DFT results

Formula	Symmetry	Case	Method	Result	lab value
L21 Co₂HfSn	-	-	DFT (r2SCAN)	V/N 15 A^3/atom	volume = 15.03 Å³/atom (diffraction)
anti-CdCl2-type cesium oxide	R-3m, rhombohedral	gap: HSE06, wavelength: 589, thickness: 500	an independent-particle absorption spectrum with spin-orbit coupling (PBE, with HSE06's shift)	theoretical energy of the absorption threshold above the fundamental gap, including spin–orbit interaction 0.68 eV; variation of the optical absorption onset with polarisation (SOC included) 0.32 eV; α at 589 nm with spin–orbit interaction 0.00 per μm; maximum theoretical photovoltaic efficiency of a 500 nm thick absorber layer including spin-orbit coupling 3.9 %; refractive index at 589 nm including spin-orbit coupling 2.20; SOC-included refractive-index anisotropy Δn at 589 nm 0.009	-
sodium copper telluride (NaCuTe)	P6₃/mmc, hexagonal	(10-11) face	r2SCAN+rVV10	VBM depth below vacuum 3.6 eV	-
palladium metaarsenate	P-31m, trigonal	-	r2SCAN+rVV10	heat of formation -1.2 eV per atom	-
Pt/Ir(111) at +2% strain	-	-	PBE	d-band center -2.58 eV; minimum exchange energy with the second layer 0.51 eV; ΔE(OH) − ΔE_scaling(OH) 0.11 eV; overpotential η of oxygen reduction 0.711 V	-
strontium thioaluminate	P2₁, monoclinic	-	DFT (r2SCAN)	heat of formation -1.7 eV per atom	-
ordered Mg₀.₅Zn₀.₅O	C2/m, monoclinic	-	DFT (r2SCAN)	total magnetic moment per atom 0.0 μ_B/atom	-
Pt₃In₈ intermetallic	Pm-3m, cubic	-	r2SCAN+rVV10	density ρ 9.98 g cm⁻³; ΔE vs. competing phases 43 meV per atom; cohesive energy Ec 4.03 eV per atom; density of states at the Fermi level 0.39 per eV per atom	-
orthorhombic lanthanum indate	Pnma, orthorhombic	-	r2SCAN+rVV10	heat of formation -2.9 eV per atom	-
zinc tungstate	P2/c, monoclinic	-	hybrid DFT (HSE06)	theoretical band-gap energy 4.4 eV	-
SnMe2(OCH2CF3)2, 250 °C	-	-	B3LYP-D3(BJ) saddle energies with OrbMol vibrations in transition-state theory and a hole-coating simulation	base-10 logarithm of the exposure in Pa·s needed to coat the hole 2.26; log₁₀ of the coated fraction of the slower-reacting surface -0.06	-
erbium aluminum carbide (ErAl₃C₃)	P6₃/mmc, hexagonal	-	DFT (r2SCAN)	flatness of the Wulff polyhedron 1; weighted surface energy of the Wulff shape 2.22 J/m2; Wulff shape sphericity Ψ 0.92	-
calcium scandium selenide (CaSc₂Se₄)	Fd-3m, cubic	-	DFT (r2SCAN)	total magnetic moment per atom 0.0 μ_B/atom	-
MgHgGeS4	I-4	-	DFT (r2SCAN)	V/N 23 A^3/atom	-
cadmium tin sulfide (Cd₂SnS₄)	I-4, tetragonal	-	HSE06+D3	theoretical direct band gap 2.46 eV; density ρ 4.59 g cm⁻³; ΔE vs. competing phases 42 meV per atom	-
zinc actinium oxide (ZnAc₂O₄)	Cmce, orthorhombic	-	hybrid DFT (HSE06)	theoretical direct band gap 2.75 eV	-
potassium zirconium selenide (KZrSe₂)	R-3m, rhombohedral	(10-17) face	DFT-PBE	specific surface energy 0.3 J/m2	-
ZnSbO₂Cl	Cmcm, orthorhombic	-	r2SCAN+rVV10	heat of formation -1.4 eV per atom	-
Ca₃CrN₃H(10-12)	P6₃/m, hexagonal	NM calculation	r2SCAN+rVV10	specific surface energy 1.2 J/m2	-
F–Si–Si–H dimers	-	-	DFT-PBE	strain plus steric repulsion energy 0.13 eV per dimer; IP 5.51 eV	-
Pt₂BeAl intermetallic	Fm-3m, cubic	-	DFT (r2SCAN)	V/N 13 A^3/atom	-
lutetium oxyfluoride	F-43m, cubic	-	DFT (r2SCAN)	average sound velocity vm 3.17 km s⁻¹; maximum sound velocity over all directions 5.96 km s⁻¹; slowest speed of sound in any crystal direction 2.46 km s⁻¹; polycrystalline acoustic impedance 50.9 MRayl; κ_min (Cahill, 300 K) 1.02 W/m·K	-
ThNi₃Al₂ intermetallic	Cmmm, orthorhombic	-	r2SCAN+rVV10	density ρ 8.38 g cm⁻³; ΔE vs. competing phases 30 meV per atom; cohesive energy Ec 5.34 eV per atom; density of states at the Fermi level 0.77 per eV per atom	-
lithium strontium aluminum phosphide (Li₄Sr₃AlP₂)	R3m, rhombohedral	-	DFT (r2SCAN)	heat of formation -0.6 eV per atom	-